Simulation summary

Crystal, Symmetry, Case, experiment, Method, Remark, Result
AgAlSe₂ (silver aluminum selenide), "P4̄m2, no. 115", -, -, DFT (PBEsol), -, formation energy -0.54 eV/atom
Na₃AuC₄N₄, "R3c, no. 161", -, -, hybrid DFT (HSE06), -, calculated smallest direct gap 5.688 eV; hole mass (harmonic mean over directions) 4.538 m_e; shear modulus (Hill average) 5.02 GPa; Young's modulus (Hill average) 13.91 GPa; elastic constant C11 29.59 GPa; elastic constant C12 18.46 GPa
MgWRh2, P4/mmm, -, -, DFT (PBEsol), -, elastic Debye temperature 400.0 K
Gd2O3, R-3c, -, Gd2O3 (Ia-3): band gap = 5.3 eV (approximate), hybrid DFT (HSE06), -, calculated band gap 5.36 eV
SnGe₁₂Si₃, "P3m1, no. 156", -, -, hybrid DFT (HSE06), -, calculated smallest direct gap 0.153 eV
GaAl2P3, P3m1, -2.4% biaxial strain in the (0001) plane, -, DFT (r2SCAN), -, lowest optical phonon at the zone centre (negative if imaginary) 88.44 cm⁻¹; mean lattice thermal conductivity at 300 K 55.44 W/(m K); lattice thermal conductivity across the c axis at 300 K 62.61 W/(m K); lattice thermal conductivity along the c axis at 300 K 41.10 W/(m K); mean lattice thermal conductivity at 300 K with a single isotope of each element 57.05 W/(m K)
Mg₄SrEr, "I4̄m2, no. 119", -, -, DFT (r2SCAN), -, density of states within about 0.4 eV of the Fermi level 0.987 states/eV per atom; spin polarisation near the Fermi level -29.50 %; largest spin moment on one atom 2.647 μB; energy of mixing from Mg2Sr and Mg2Er in the Fd-3m structure 25.34 meV/atom
LaInF₆, "Fm3̄m, no. 225", "biaxial ε∥ = +2%, (001) plane", -, DFT (r2SCAN), -, static dielectric constant 6.1
MgAu₆In, "P6̄m2, no. 187", -, -, DFT-LDA, doubtful, density of states within about 0.2 eV of the Fermi level 0.279 states/eV per atom
GeZr₄S₃Se₇, "P3m1, no. 156", -, -, HSE06+D3(BJ), doubtful: the gap is so narrow that the bands may be inverted, hole mass (harmonic mean over directions) 0.278 m_e
beta-zirconium monosilicide, -, -, volume = 17.49 Å³/atom (diffraction), DFT (PBEsol), -, volume 17.2 Å³/atom
CuAl6Si2, P-62m, -, -, DFT (PBEsol), -, volume 15.6 Å³/atom
Hf₃TiCN₃, "P4/mmm, no. 123", at the lattice parameters of Hf₃ZrCN₃, -, BEEF-vdW, -, density of states within about 0.2 eV of the Fermi level 0.351 states/eV per atom
TiCrNiAl, "F4̄3m, no. 216", uniaxial strain ∥ [001]: -2.4%, -, MACE-MPA-0 (machine-learned potential), -, volume 13.3 Å³/atom
SnB2TiS6, R-3, +1% biaxial strain in the (0001) plane, -, DFT (PBEsol), -, lowest optical phonon at the zone centre (negative if imaginary) 50.42 cm⁻¹
IrB2, Pmmn, -, -, TM, -, calculated band gap 0.00 eV
SrCaCu₂Ga₂, "P3̄m1, no. 164", -, -, DFT (PBEsol), -, bulk modulus 53 GPa
Zn₂Zr₃O₈, "C2/m, no. 12", -, -, DFT (PBEsol), -, formation energy -2.70 eV/atom
Rb₂AgBr₃Cl, "Amm2, no. 38", -, -, MACE-MPA-0 (machine-learned potential), without LO-TO splitting, highest zone-center phonon 228 cm-1
tetragonal yttrium dicarbide, -, "(001) plane strained biaxially by +2%, remaining dimensions unchanged", -, DFT (r2SCAN), without LO-TO splitting, highest zone-center phonon 1682 cm-1
KRbAg₂O₄, "Amm2, no. 38", under an applied pressure of 10 GPa, -, DFT (PBEsol), -, volume 14.7 Å³/atom
ScNiGa₅, "P4/mmm, no. 123", -, -, PBEsol+DMFT, -, largest lasting moment of a d shell in the paramagnet 0.000 μB; largest instantaneous moment of a d shell 0.980 μB; mass enhancement of the quasiparticles 1.043
Y₃Co₂Ga, "P4/mmm, no. 123", "biaxial ε∥ = -2.25%, (001) plane", -, HSE03, -, calculated band gap 0.00 eV
chalcopyrite-type CuPN₂, -, "biaxial ε∥ = -1.6%, (110) plane", -, hybrid DFT (HSE06), -, calculated smallest direct gap 3.633 eV